DFT results

- monoclinic Pb4SnS4Se (Cm): PBEsol volume 25.8 Å³ per atom
- tetragonal IrPdNi2Si2 (P4mm): HSE12 volume 12.1 Å³ per atom
- Ba2FeSe (P21/m): PBEsol volume 34.1 Å³ per atom
- AgAlSTe (Cc): rMS-RPBEl volume 26.0 Å³ per atom
- monoclinic KV2Br2Cl4 (C2): SevenNet-0 (machine-learned potential) volume 29.1 Å³ per atom
- monoclinic InAlGa3BP6 (Cm): GFN1-xTB (tight binding) volume 21.0 Å³ per atom
- CdSn3Se4 (R-3m): r²SCAN volume 26.2 Å³ per atom
- BaCaO2 (P-6m2): rigid-ion Morse (force field) volume 16.9 Å³ per atom
- tetragonal Ca2Y4AlGaO2 (I4/mmm): LDA volume 19.9 Å³ per atom
- hexagonal Sr2Mg6Sn3 (P-62m): PBEsol volume 27.5 Å³ per atom
- NbWMn4 (P-3m1): PBEsol volume 12.3 Å³ per atom
- orthorhombic Sr3GeO (Imma): MACE-MPA-0 (machine-learned potential) volume 25.8 Å³ per atom [experimental value: Sr3GeO (Pnma): volume 25.73 Å³/atom (diffraction)]